Simulation summary

With DFT-LDA, we obtain for Au$_{3}$CuSn$_{4}$ (space group No. 10) ([001] axis strained uniaxially by -2%) a volume of 20.8 Å³ per atom.
Calculations on LuYGa$_{2}$O$_{6}$ (space group No. 123) with SevenNet-0 (machine-learned potential) yield a formation energy from the elements of -2.42 eV/atom.
With LAK, we obtain for HgZn$_{4}$S$_{3}$Se$_{2}$ (space group No. 160) a harmonic mean of the directional hole effective masses of 0.507 m_0.
Calculations on MgZrN2 (space group R-3m) with WC yield a bulk modulus B of 183 GPa.
Calculations on zincblende copper(I) bromide with optB86b-vdW (remark: without LO-TO splitting) yield a maximum zone-center phonon frequency (no LO-TO splitting) of 132 cm-1. In the lab, it shows a highest zone-centre phonon of 135 cm⁻¹ (77 K, inelastic neutron scattering).
With GGA-PBEsol, we obtain for TiO$_{2}$ (titanium dioxide) (space group No. 180) a volume of 19.6 Å³ per atom. Experimentally, TiO2 (P42/mnm) has a volume of 10.41 Å³/atom (diffraction).
With DFT-LDA, we obtain for GeSn$_{2}$C$_{3}$ (space group No. 156) (pressurized to 8 GPa) a calculated bandgap energy of 0.00 eV.
With EAM (force field), we obtain for Fe$_{3}$Co$_{2}$Pd$_{5}$ (space group No. 12) (-0.8% (100) biaxial strain) an E$_{strain}$ of 1.600 meV per atom and an average in-plane stress (tensile positive) of -2.427 GPa.
With HSE, we obtain for cubic gallium arsenide a calculated bandgap energy of 1.01 eV. Experiment gives it a band gap of 1.43 eV (bulk).
With DFT-LDA, we obtain for a sheet of PdSeO3 (+3% biaxial strain in its plane) a calculated direct band gap of 1.469 eV.
With GGA-PBE, we obtain for cubic potassium tantalate (-2% (001) biaxial strain) an E$_{strain}$ of 16.86 meV per atom and an average in-plane stress (tensile positive) of -10.46 GPa.
Calculations on a sheet of Bi2Se2Te (+0.8% biaxial strain in its plane) with HSE06@PBE yield a calculated bandgap energy of 1.64 eV.
With GGA-PBEsol, we obtain for vacancy-ordered double perovskite Cs2PtCl6 (space group Fm-3m) (+0.5% uniaxial strain along [111]) a harmonic mean of the directional hole effective masses of 3.293 m_0, an E$_{strain}$ of 0.001 meV per atom and a uniaxial stress (+ tensile, − compressive) of 0.094 GPa.
Calculations on Ti$_{3}$PtSi$_{4}$ (space group No. 6) with GGA-PBEsol yield a shortest Pt nearest-neighbour distance of 2.439 Å and a longest Pt–neighbour distance in the first coordination sphere of 2.762 Å.
Calculations on Ni$_{4}$SiGe (space group No. 187) (in the Pd$_{4}$SiGe lattice) with r²SCAN yield a calculated bandgap energy of 0.00 eV.
With GGA-PBEsol, we obtain for Ga$_{3}$AlIn$_{2}$N$_{6}$ (space group No. 157) ([1-100] axis strained uniaxially by -1.5%) a calculated bandgap energy of 1.18 eV.
Calculations on CaHoPd$_{2}$ (space group No. 225) (-1.5% (001) biaxial strain) with GGA-PBEsol (remark: not the ground state; doubtful) yield a total density of states (TDOS) at E$_{F}$ of 2.236 states/eV per atom.
Calculations on In$_{2}$TeS (space group No. 69) (+1% (010) biaxial strain) with GGA-PBEsol yield a volume of 28.4 Å³ per atom.
With DFT-LDA, we obtain for YAl$_{3}$O$_{6}$ (space group No. 146) ([0001] axis strained uniaxially by -1.2%) a mean transverse strain ε$_{trans}$ of 0.231 %.
With GGA-PBE, we obtain for Ga$_{3}$As$_{2}$Sb (space group No. 119) (remark: doubtful: the k-mesh, or the interpolation on it, may be too coarse) a G$_{H}$ of 33.76 GPa, an E$_{Hill}$ of 84.28 GPa, a C$_{11}$ of 105.5 GPa, a C$_{12}$ of 22.85 GPa, a C$_{13}$ of 39.25 GPa and a C$_{33}$ of 88.69 GPa.
With DFT-LDA, we obtain for AgCuCr$_{2}$Se$_{4}$ (space group No. 8) (+3% (001) biaxial strain) a calculated bandgap energy of 0.00 eV.
With GGA-PBE, we obtain for FeNi$_{3}$B$_{3}$ (space group No. 9) (+0.8% (001) biaxial strain) a longest Fe–neighbour distance in the first coordination sphere of 2.165 Å and a lattice strain perpendicular to the (001) planes of -0.704 %.
Calculations on CaCu$_{2}$Bi$_{2}$ (space group No. 164) with GGA-PBEsol yield a density of 8.112 g/cm³, a mean NN distance of 2.751 Å, a unit-cell edge length a of 4.551 Å, a unit cell dimension c of 6.678 Å and a Cu-site bond length averaged over the 4 nearest neighbours of 2.674 Å.
With rev-vdW-DF2, we obtain for ScGe$_{2}$SbTe$_{5}$ (space group No. 156) ([1-100] axis strained uniaxially by +0.8%) an E$_{strain}$ of 0.330 meV per atom and a uniaxial stress (+ tensile, − compressive) of 0.482 GPa.
With EAM (force field), we obtain for WMoAl$_{10}$ (space group No. 149) ([1-100] axis strained uniaxially by +1%) a volume of 17.0 Å³ per atom.
With Stillinger-Weber (force field), we obtain for Hg4Zn4S7Se (space group P3m1) (-4.5% uniaxial strain along [0001]) a volume of 22.5 Å³ per atom.
Calculations on FeCoB$_{2}$ (space group No. 38) ([100] axis strained uniaxially by -1%) with DFT-LDA yield a net magnetic moment μ of 0.20 μB/atom.
Calculations on a 2D form of TaS$_{2}$ (tantalum disulfide) (under an in-plane biaxial strain of -2%) with PET-OMat-S (machine-learned potential) yield an E$_{strain}$ of 12.52 meV per atom and an average in-plane stress σ$_{2D}$ (+ tensile, − compressive) of -3.458 N/m.
Calculations on zinc-blende GaP (space group F-43m) (+1.6% biaxial strain in the (001) plane) with MACE-MPA-0 (machine-learned potential) yield an E$_{strain}$ of 3.963 meV per atom and an average in-plane stress (tensile positive) of 1.890 GPa.
Calculations on Zn4SnSiO8 (space group I-4) (-1.5% biaxial strain in the (110) plane) with HSE06@PBE yield a calculated direct band gap of 3.645 eV.
Calculations on Al$_{2}$PAs (space group No. 31) with GFN1-xTB (tight binding) yield a lowest optical phonon frequency at Γ (imaginary shown as negative) of 55.30 cm-1.
With GGA-PBEsol, we obtain for rock-salt SiC (space group Fm-3m) (remark: doubtful: it includes the strain energy of another functional's geometry) a formation energy from the elements of 0.39 eV/atom. In the lab, SiC (cubic, beta, F-43m) shows a formation enthalpy of -65.3 kJ/mol, or -0.338 eV/atom (298.15 K).